IrPt2Cu in Pmmm, no. 47 | HISS (remark: without LO-TO splitting) | highest zone-center phonon frequency: 212 cm⁻¹
NaBHfO4 in I-4, no. 82 | HSE | volume: 13.8 Å³ per atom
Ti3RePd2 in P4/mmm, no. 123 | r²SCAN | lowest optical phonon at the zone centre (negative if imaginary): 74.07 cm⁻¹
K2SrTa2O7 in I4/mmm, at 6 GPa | DFT-LDA | volume: 13.1 Å³ per atom [expt.: K2SrTa2O7 (I4/mmm) at ambient pressure: volume 14.42 Å³/atom (diffraction)]
Ni3CuSn2 in P6/mmm, no. 191 | rSCAN | density of states within about 0.2 eV of the Fermi level: 0.479 states/eV per atom
PbZn3STe3 in R3m, no. 160 | HISS | mean electron effective mass: 0.53 electron masses
TaPd6Sb in P4/mmm | GGA-PBEsol | elastic constant C33: 288.1 GPa | elastic constant C44: 97.79 GPa | Poisson's ratio (Hill average): 0.335 | longitudinal speed of sound in a polycrystal: 4.830 km/s | transverse speed of sound in a polycrystal: 2.404 km/s | elastic Debye temperature: 322.5 K
HfSn2O6 in P-31m, no. 162 | HSE | calculated band gap: 4.86 eV
Cs2SnCl5Br in I4mm, no. 107 | HSE | calculated smallest direct gap: 3.561 eV
Mo2Ga2C in P63/mmc, no. 194 | r²SCAN | formation energy: -0.17 eV per atom
Sr4SbBiO in I4mm, no. 107 | MACE-MPA-0+D3(BJ) (machine-learned potential) | bulk modulus: 43 GPa
CaAl2S4 in R-3m | rVV10 | bulk modulus: 41 GPa